At the WC level, the (110) surface plane of tetragonal Ba3SrCa2 (space group P4/mmm) (9.9 Å film) shows a surface energy of 0.6 J/m². According to N12, nitrogen on the oxygen site in rhombohedral Sr2CuO2Cl (space group R-3m) (1 in 8) has a net spin moment of the cell of 1 μB and a largest spin moment on one atom of 0.471 μB. According to HSE06, the (100) surface plane of orthorhombic ordered PbSe0.5Te0.5 (space group Pmn21) (11.1 Å film) (remark: doubtful: the cells may differ in a second way, such as a distortion that only some of them made, so their differences needn't come from the stated change) has a calculated band gap of 1.0 eV. Experimentally, bulk PbSe0.5Te0.5 (alloy, Fm-3m) has a band gap of 0.3 eV (300 K, optical gap). According to optB88-vdW, the (11-20) surface plane of ilmenite-type ZnSiO3 (space group R-3) (7.1 Å film) has an electron affinity of 4.0 eV. According to PBEsol, the (100) surface plane of monoclinic AgIBr2 (space group C2/m) (3.7 Å film) has a surface energy of 0.1 J/m². At the HSE06 level, the (100) surface of Ta3Al2 (space group P4/mbm) (13.8 Å film) shows a density of states within about 0.2 eV of the Fermi level of 0.411 states/eV per atom. At the PBEsol level, the (010) surface plane of monoclinic TiAl5 (space group C2/m) (17.1 Å film) shows a surface energy of 1.0 J/m². At the HSE06 level, chromium on the vanadium site in paramontroseite VO2 (space group Pnma) (1 in 8) shows a substitution energy of 1.2 eV.